{"formula": "Cu6InAl", "sg": "P-6m2", "xc": "r²SCAN", "volume [Å³/atom]": 13}
{"formula": "IrNb6Sn", "sg": "Pm-3, #200", "xc": "LDA", "polycrystalline shear wave velocity [km/s]": 2.851, "elastic-constant Debye temperature T_D [K]": 369.6}
{"formula": "InNi3Sn2", "sg": "R32, #155", "xc": "PBEsol", "incompressibility [GPa]": 123}
{"formula": "Cd2Hg2MgTe5", "sg": "R3m, #160", "case": "biaxial ε_∥ = -1%, (0001) plane", "xc": "r²SCAN", "computed E_g [eV]": 0.5}
{"formula": "In5Ni4Sn3", "sg": "P-43m, #215", "xc": "r²SCAN", "ω_max(Γ) of the simulation cell [cm^-1]": 197.5}
{"formula": "CdP4Si2Zn", "sg": "I-4, #82", "xc": "SCAN+rVV10", "reciprocal of the direction-averaged inverse hole effective mass [m_e]": 0.374}
{"formula": "Ca3SiO5", "sg": "P-43m", "xc": "PBEsol", "ν_H": 0.324, "isotropic aggregate V_P [km/s]": 7.302, "polycrystalline shear wave velocity [km/s]": 3.728, "elastic-constant Debye temperature T_D [K]": 523.1}
{"formula": "Be2STe", "sg": "I-42d, #122", "case": "biaxial ε_∥ = +1.2%, (001) plane", "xc": "PBEsol", "static relative permittivity": 8}
{"formula": "Hf3N4Nb", "sg": "P-6m2, #187", "xc": "r²SCAN", "phonon-limited basal-plane resistivity at 300 K [μΩ·cm]": 143.5, "phonon contribution to the c-axis resistivity at 300 K [μΩ·cm]": 25.48, "λ_e-ph": 0.815, "300 K electron mean free path [nm]": 3.253}
{"formula": "HRhS2", "sg": "Pmn2_1, #31", "case": "biaxial ε_∥ = +1%, (010) plane", "xc": "r2SCAN+D3(BJ)", "remark": "without LO-TO splitting", "highest Γ-point phonon frequency [cm^-1]": 2610}
{"formula": "Ga2Se2Te", "sg": "I4_1md, #109", "case": "uniaxial [001] strain of +1%", "xc": "AM05", "volume [Å³/atom]": 29, "experiment": "unstrained Ga2Se2Te (I41md): volume = 28.26 Å³/atom (diffraction)"}
{"formula": "AsCaK", "sg": "P4/nmm, #129", "xc": "PBEsol", "wavenumber of the lowest-lying optical phonon at the Brillouin zone centre (negative if imaginary) [cm^-1]": 49.76, "mean clamped-ion dielectric constant": 5.932, "long-wavelength index of refraction (isotropic average)": 2.436}